| Compound | Symmetry | Functional | Calculated bandgap energy [eV] | experiment |
|---|---|---|---|---|
| ordered KTe0.5Se1.5 | P21/c | r²SCAN+rVV10 | 1.8 | - |
| C2CeFe | Cc | DFT-r2SCAN | 0.1 | - |
| ScCoNi3As4 | Pmm2 | r²SCAN+rVV10 | 0.0 | - |
| BaO6Sb2 | P-31m | DFT-HSE06 | 4.9 | - |
| NbNi2Ti | P4/mmm | DFT-r2SCAN | 0.0 | - |
| Te4TiZn2 | P-3m1 | r²SCAN+rVV10 | 0.0 | - |
| Y2RuO6 | P-1 | DFT-r2SCAN | 0.9 | - |
| CdGaITe2 | Cm | DD-RSH-CAM with spin-orbit coupling | 2.1 | - |
| Tl3SrBiTe4 | Cm | r²SCAN+rVV10 | 0.8 | - |
| double perovskite Ca2O6SbSc | - | DFT-r2SCAN | 4.6 | - |
| Sr2CaSbN | P4/mmm | HSE06 with spin-orbit coupling | 0.7 | - |
| ordered Cd0.75Zn0.25Se | P-43m | DFT-HSE06 | 1.7 | - |
| InGa3As4 | P-43m | DFT-HSE06 | 1.0 | In0.25Ga0.75As (alloy, F-43m): band gap = 1.18 eV (film, strained on GaAs, optical measurement) |
| Al2Se4Zn | Cm | DD-r²SCANH with spin-orbit coupling | 3.8 | Al2Se4Zn (I-4): band gap = 3.52 eV (13 K, optical energy gap) |
| IrOsTi3 | C2/m | DFT-PBEsol | 0.0 | - |
| half-Heusler LiMgSb | F-43m | G0W0 with spin-orbit coupling | 1.9 | - |
| BrH4Mn2Rh | P-4m2 | DFT-HSE06 | 1.2 | - |
| BeC2Sc2 | I4/mmm | DFT-HSE06 | 0.0 | - |
| FeSc3O6 | R-3 | r²SCAN+U | 2.8 | - |
| MgO3Si | R32 | an optimally tuned hybrid | 8.8 | MgO3Si (enstatite, Pbca): band gap = 8.8 eV (300 K, normal-incidence specular reflectance) |
| Sb3Te7 | C2 | r²SCAN+rVV10 | 0.0 | - |
| Mn4Ir2Pd4Si | I4mm | DFT-r2SCAN | 0.0 | - |
| Be2GaAl5Si2N10 | P21 | G0W0 with spin-orbit coupling | 6.7 | - |
| Al6GaIn5O18 | P-31m | DFT-HSE06 | 4.2 | - |